DFT results

ferroelectric NbLiO$_{3}$, -1% (0001) biaxial strain by DFT (r2SCAN) → computed band gap 4.01 eV [lab value: unstrained NbLiO3 (R3c): band gap = 4.0 eV (approximate)]
4H-SnS$_{2}$ (No. 186), under 6 GPa by r2SCAN+D3(BJ) (remark: without LO-TO splitting) → highest-frequency Γ mode without LO–TO splitting 385 cm⁻¹ [lab value: SnS2 (P-3m1) at ambient pressure: highest zone-centre phonon = 339 cm⁻¹ (single crystal, room-temperature far-infrared reflectivity)]
Ge2SSe (R-3m) by TASK (remark: doubtful: the gap is so narrow that the bands may be inverted) → directionally averaged hole effective mass (harmonic mean) 0.025 m_0
monoclinic ordered Cd$_{0.5}$Zn$_{0.5}$Se$_{0.75}$Te$_{0.25}$ (No. 6), +6.75% shear deformation between [001] and [010] by M08-HX → computed lowest direct bandgap 4.066 eV
CaCd4Zn2 (I4/mmm) by hybrid DFT (HSE06) → N(E) within ~0.2 eV of E$_{F}$ 0.240 states/eV per atom
orthorhombic ordered GaP$_{0.25}$As$_{0.25}$Sb$_{0.5}$ (No. 25) by DFT (r2SCAN) → V/N 25.0 Å³ per atom
tetragonal ordered KLiSe$_{0.25}$S$_{0.25}$Te$_{0.5}$ (No. 107) by HSEsol+SOC → polycrystalline shear modulus in the Voigt-Reuss-Hill approximation 15.44 GPa, Hill-averaged Young's modulus 38.29 GPa, highest zone-center phonon frequency of the computed cell 396.4 cm⁻¹, energy relative to the composition-weighted average of K$_{2}$Li$_{2}$SeTe and K$_{2}$Li$_{2}$STe in their P4mm forms -0.095 meV/atom, Poisson's ratio (Voigt–Reuss–Hill average) 0.240, aggregate compressional wave velocity V$_{P}$ 3.900 km/s
trigonal ordered Mg$_{0.25}$Zn$_{0.75}$Se (No. 156) by BLYP → heat of formation -0.95 eV atom⁻¹
orthorhombic Ag$_{3}$Mo (No. 47) by hybrid DFT (HSE06) (remark: doubtful) → avg. Fermi velocity v$_{F}$ 5.417 10⁵ m/s
tetragonal Mo$_{3}$Nb$_{5}$ (No. 123), +1% (100) biaxial strain by DFT-PBEsol → N(E) within ~0.2 eV of E$_{F}$ 0.763 states/eV per atom, E$_{strained}$ − E$_{unstrained}$ 4.516 meV/atom, average in-plane stress (σ$_{xx}$ + σ$_{yy}$)/2 (tensile > 0) 4.146 GPa
tetragonal AlCuRh$_{2}$ (No. 99) by DFT (LDA) → N(E) within ~0.2 eV of E$_{F}$ 0.862 states/eV per atom, avg. Fermi velocity v$_{F}$ 3.068 10⁵ m/s
hexagonal CdTe, -1% uniaxial deformation along [0001] by CHGNet 0.3.0 (machine-learned potential) → lowest optical-branch frequency at the BZ center (negative for an imaginary mode) 20.11 cm⁻¹
tetragonal ordered SrS$_{0.5}$Se$_{0.5}$ (No. 123), -1.5% (110) biaxial strain by hybrid DFT (HSE06) → computed lowest direct bandgap 3.190 eV
cubic CoCu$_{7}$ (No. 225) by HISS (remark: not the ground state; without LO-TO splitting) → highest-frequency Γ mode without LO–TO splitting 250 cm⁻¹
Ba2AgCuTe2F2 (P-4m2) by mTASK → electron effective mass m* 0.34 m_0
tetragonal Ca$_{2}$SrBaSb$_{2}$O (No. 107), -2.4% (001) biaxial strain by hybrid DFT (HSE06) → lattice strain perpendicular to the (001) planes 1.954 %